When corundum-type Mg₄Ta₂O₉ (-1.5% biaxial strain parallel to (112̄0)) is calculated with DFT-PBEsol, the energy relative to the unstrained cell is 4.931 meV/atom and the mean in-plane stress, positive in tension is -4.528 GPa.
We ran DFT-PBE on HfO₂ (hafnium dioxide) (P4₂/mnm, no. 136) (using the IrO₂ cell parameters) and found that its mean distance to the nearest neighbour is 1.961 Å and its mean distance from the Hf site to its 6 nearest neighbours is 1.996 Å.
When MoVS₂Se₂ (P3m1, no. 156) is calculated with DFT-PBEsol, the net magnetic moment is 0.07 μB/atom.
We ran DFT (LDA) on V₃Ni (Pm3̄n, no. 223) and found that its density of states within about 0.2 eV of the Fermi level is 1.424 states/eV per atom.
We ran DFT-PBE on Ta₂O₅ (tantalum(V) oxide) (Cmmm, no. 65) (uniaxially strained by +2% along [010]) and found that its volume is 14.3 Å³/atom. Measurements on unstrained Ta2O5 (Pmmm) find a volume of 12.73 Å³/atom (diffraction).
We ran PET-OMat-S+D3(BJ) (machine-learned potential) on a two-dimensional (2D) nanosheet of TiSn₂Se₆ (uniaxial strain of +3% parallel to the shortest primitive vector) and found that its energy relative to the unstrained cell is 5.789 meV/atom and its uniaxial stress, positive in tension is 1.484 N/m.
We ran RPBE on Al₃PAs₂ (I4̄m2, no. 119) and found that its volume is 23.1 Å³/atom.
We ran GFN1-xTB (tight binding) on rutile titania ([001], [100] shear strain component = +4.5%) and found that its hole mass (harmonic mean over directions) is 0.867 m_e, its energy relative to the unstrained cell is 5.992 meV/atom and its shear stress is 4.603 GPa. In experiments on unstrained TiO2 (anatase, I41/amd), the hole mass is 0.8 m_e (298 K).
When PbS (lead sulphide) (P6₃/mmc, no. 194) (initially wurtzite) is calculated with r²SCAN0, the calculated band gap is 2.90 eV. In the lab, PbS (NaCl type, Fm-3m) shows a band gap of 0.42 eV (300 K, direct).
When HoCrTeO₆ (P3̄1c, no. 163) is calculated with PBE+U, the formation energy is -2.55 eV/atom.
When CdMg3O4 (Pm) is calculated with DFT-PBE, the volume is 13.3 Å³/atom.
We ran DFT (LDA) on Ge₂ZrTiO₆ (I4mm, no. 107) and found that its formation energy is -2.55 eV/atom.
We ran MACE-MPA-0+D3(BJ) (machine-learned potential) on CdZnSc₄O₈ (F4̄3m, no. 216) and found that its bulk modulus is 156 GPa.
When CdSe (cadmium selenide) (Fm3̄m, no. 225) (uniaxially strained by +3.6% along [111]) is calculated with DFT-PBE, the lattice constant a is 5.771 Å, the density is 6.623 g/cm³, the mean distance to the nearest neighbour is 2.886 Å, the shortest distance from Se to its first shell of neighbours is 2.886 Å, the longest distance from Se to its first shell of neighbours is 2.886 Å and the mean transverse strain is -1.096 %. Measurements on unstrained CdSe (cadmoselite, wurtzite type, P63mc) find a density of 5.66 g/cm³ (X-ray density).
When Mo₂SSeTe₂ (Cm, no. 8) is calculated with rVV10, the calculated band gap is 0.52 eV.
We ran DFT-r2SCAN on InAl₅N₅Sb (P3m1, no. 156) (+1% biaxial strain parallel to (0001)) and found that its energy relative to the unstrained cell is 2.762 meV/atom and its mean in-plane stress, positive in tension is 3.140 GPa.
When cubic lead titanium oxide (Pm3̄m, no. 221) is calculated with GW (G0W0@PBE), the calculated smallest direct gap is 2.821 eV.
We ran DFT-r2SCAN on Li2CO3 (P63/mmc) and found that its volume is 9.4 Å³/atom. In the lab, Li2CO3 (C2/c) shows a volume of 9.88 Å³/atom (diffraction).
When LaScAl₂O₆ (Imm2, no. 44) is calculated with MACE-MPA-0 (machine-learned potential), the volume is 10.5 Å³/atom.
We ran DFT-PBEsol on NbW₃ (Fm3̄m, no. 225) and found that its calculated band gap is 0.00 eV.
We ran LDA (VWN) on Rh₄CoAl₃ (P3m1, no. 156) and found that its calculated band gap is 0.00 eV.
We ran DFT-PBE on ordered Sc₀.₅Ga₀.₅N (P3̄m1, no. 164) (remark: doubtful: it includes the strain energy of another functional's geometry) and found that its formation energy is -0.93 eV/atom.
When ScBN₂ (Pmm2, no. 25) is calculated with DFT (LDA) (remark: doubtful: it includes the strain energy of another functional's geometry), the formation energy is -1.07 eV/atom.
When TiSnS₃Se (P3m1, no. 156) is calculated with PBE+D3(BJ), the density is 4.435 g/cm³, the mean distance to the nearest neighbour is 2.525 Å, the lattice constant a is 3.571 Å, the lattice constant c is 11.59 Å and the mean distance from the Ti site to its 6 nearest neighbours is 2.460 Å.
We ran r²SCAN+rVV10 on a two-dimensional (2D) nanosheet of ordered Sn₀.₇₅Ge₀.₂₅O and found that its electron affinity is 2.61 eV.
When Ga₃PAs₂ (Cm, no. 8) (uniaxially strained by +2.4% along [001]) is calculated with PBE+D3(BJ), the calculated band gap is 0.63 eV.
We ran optB88-vdW on B2 MnZn (+1.6% biaxial strain parallel to (001)) and found that its net magnetic moment is 0.00 μB/atom.
When Ga₅AlN₆ (Cm, no. 8) (-1.5% biaxial strain parallel to (001)) is calculated with GFN1-xTB (tight binding), the energy relative to the unstrained cell is 3.199 meV/atom and the mean in-plane stress, positive in tension is -2.701 GPa.
We ran vdW-DF2 on Mg₂SnSe₂Te (P3m1, no. 156) (under 1.5 GPa pressure) and found that its volume is 26.8 Å³/atom.
We ran DFT-PBEsol on Ir₂TlPb₂ (P3̄m1, no. 164) (uniaxially strained by +2.4% along [0001]) and found that its calculated band gap is 0.00 eV.
We ran DFT-PBEsol on Fe (iron) (Fm3̄m, no. 225) (remark: doubtful) and found that its bulk modulus is 317 GPa. In experiments on Fe (Im-3m), the bulk modulus is 168.3 GPa (isothermal).
When ordered Mo₀.₅W₀.₅O₃ (Amm2, no. 38) is calculated with DFT-PBEsol, the volume is 14.0 Å³/atom.